| Crystal | Symmetry | Functional | Atomic volume [Å³/atom] | observed |
|---|---|---|---|---|
| AlBeCaCN | P3m1 | DFT-r2SCAN | 11.1 | - |
| (SF3)(BF4) | P212121 | rev-vdW-DF2 | 15.7 | (SF3)(BF4) (Pnma): volume = 13.77 Å³/atom (diffraction) |
| LiCdAl3Sb4 | P-42m | r2SCAN+rVV10 | 27.5 | - |
| CdAlSiAs3 | C2221 | HSEsol | 23.0 | - |
| CsAg2TaTe4 | Ama2 | DFT-r2SCAN | 37.3 | - |
| ZnSb2Se | R3m | DFT-HSE06 | 29.9 | - |
| Ir2CaP2 | I4/mmm | DFT-r2SCAN | 15.6 | Ir2CaP2 (P3221): volume = 17.74 Å³/atom (diffraction) |
| Cu2SiP2 | I-42d | DFT-HSE06 | 15.9 | - |
| GaYLuSbO7 | Imma | DFT-r2SCAN | 11.8 | - |
| Sr3Mg2CdZn3Sb6 | P31m | DFT-r2SCAN | 28.9 | - |
| LaTe2S | Cmcm | DFT-PBEsol | 27.9 | - |
| CuSbTe2 | R-3m | r2SCAN+rVV10 | 27.9 | - |